Simulation summary

Ru5Pt3 (C2/m) / DFT (r2SCAN) / mean separation ⟨d⟩ between platinum and its 12 closest neighbors: 2.720 Å
Ir2MnTe6 (No. 12) / DFT (PBEsol) / bulk modulus K: 73 GPa
CaIrO3 (R-3), (0001) surface, 4.8 Å film / DFT (PBEsol) / density of states within about 0.2 eV of the Fermi energy: 0.719 states/eV per atom / spin polarisation of the electronic states near the Fermi level: -44.34 % / largest local spin magnetic moment μ_spin: 0.497 μ_B
IrSn2 (No. 225), Pt_Ir center, site fraction 1/8 / mBEEF / density of states within about 0.4 eV of the Fermi energy: 0.404 states/eV per atom
ordered GeSe0.25Te0.75 (No. 8), Br_Se center, site fraction 1/4 / hybrid DFT (HSE06) / computed width of the largest electronic gap close to E_F: 0.683 eV / computed E_LUMO − E_HOMO: 0.000 eV
monoclinic Cu2SiS3 (Cc), V substituting for Si, 12.5% V / r2SCAN50 / computed width of the largest electronic gap close to E_F: 3.763 eV / computed E_LUMO − E_HOMO: 3.763 eV / net μ_spin per cell: 1 μ_B / largest local spin magnetic moment μ_spin: 1.183 μ_B; vs measured: undoped Cu2SiS3 (Cc): band gap 2.56 eV (powder)
CaY2Zn2 (No. 127), (100) slab, 12.3 Å thin film / hybrid DFT (HSE06) (remark: doubtful: it includes the strain energy of another functional's geometry) / surface energy: 1.0 J/m^2
ErAuSn (P63mc), (10-10) surface, 4.0 Å film / DFT (PBEsol) / workfunction: 4.2 eV